Computed values

Crystal	Symmetry	Case	experiment	Method	Remark	Result
lead titanium tin oxide Pb2TiSnO6	P4mm	-	-	DFT (PBE)	-	mean electron mass 0.80 m_e
tin tungsten oxide SnWO5	Pmc21	-	-	DFT (PBEsol)	-	lowest optical phonon at the zone centre (negative if imaginary) 37.21 cm⁻¹; mean electronic relative permittivity 3.877; long-wavelength refractive index (mean over directions) 1.969
GeZrO4	P21/m	-	GeZrO4 (I41/a): volume = 10.41 Å³/atom (diffraction)	DFT-LDA	-	volume 11 Å³/atom
InGa3Se3S	P3m1	under 2 GPa pressure	-	PBE+D3(BJ)	-	volume 23 Å³/atom
Ag2Cu3NiSn2	Pm	-3.6% biaxial strain in the (001) plane	-	AM05	-	density of states within about 0.2 eV of the Fermi level 0.346 states/eV per atom
ScGe2SbTe5	P3m1	-0.5% isotropic strain within the (0001) plane	-	rev-vdW-DF2	doubtful	mean electron mass 0.25 m_e
NiAs-type NiTe	-	-1.5% isotropic strain within the (0001) plane	unstrained NiTe (P63/mmc): volume = 18.15 Å³/atom (diffraction)	DFT (PBEsol)	-	volume 17 Å³/atom
NbVZn6	P4/mmm	-1.5% biaxial strain in the (001) plane	-	DFT-LDA	-	calculated band gap 0.0 eV
Cs2PbO3	Cmcm	+3% biaxial strain in the (001) plane	-	HSE06@PBE	-	calculated band gap 2.8 eV
rubidium potassium calcium fluoride RbKCa2F6	Fm-3m	-	-	vdW-DF2	-	shear modulus (Hill average) 27.20 GPa; Young's modulus (Hill average) 69.30 GPa; elastic constant C11 112.5 GPa; elastic constant C12 20.33 GPa; elastic constant C44 18.83 GPa
Nb2CSi	R-3m	at the lattice parameters of Mo2CSi	-	DFT-LDA	-	density of states within about 0.2 eV of the Fermi level 0.663 states/eV per atom; mean Fermi velocity 4.971 10⁵ m/s
Zn2SeTe	P-4m2	+0.5% isotropic strain within the (100) plane	-	RPBE	-	energy relative to the unstrained cell 0.227 meV/atom; mean in-plane stress, positive in tension 0.445 GPa
thortveitite-type In2Si2O7	-	under 3 GPa pressure	-	HSE06@PBE	-	calculated band gap 4.8 eV
lanthanum palladium silicide LaPd2Si	R-3m	-	-	DFT (PBE)	-	energy of formation -0.8 eV/atom
scandium aluminum nitride ScAlN2	R-3m	[11-20] axis strained uniaxially by +3%	-	rSCAN	-	hole mass (harmonic mean over directions) 0.472 m_e; energy relative to the unstrained cell 10.20 meV/atom; uniaxial stress, positive in tension 11.01 GPa
beta-Si3N4	P63/m	-	Si3N4 (cubic spinel, Fd-3m): band gap = 4.8 eV (powder, soft X-ray absorption and emission spectroscopy)	PBE0@PBE	-	calculated smallest direct gap 6.745 eV